PET-OMat-S (machine-learned potential) predicts that CoNi2 (space group C2/m) (-1% uniaxial strain along [010]) has a cell volume per atom of 11 Å^3/atom.
rVV10 gives triclinic C8H20Cu2I2N4S4 (space group P-1) (at a pressure of 2 GPa) a cell volume per atom of 11 Å^3/atom. In experiments on C8H20Cu2I2N4S4 (P-1) at ambient pressure, the volume is 12.75 Å³/atom (296 K, diffraction).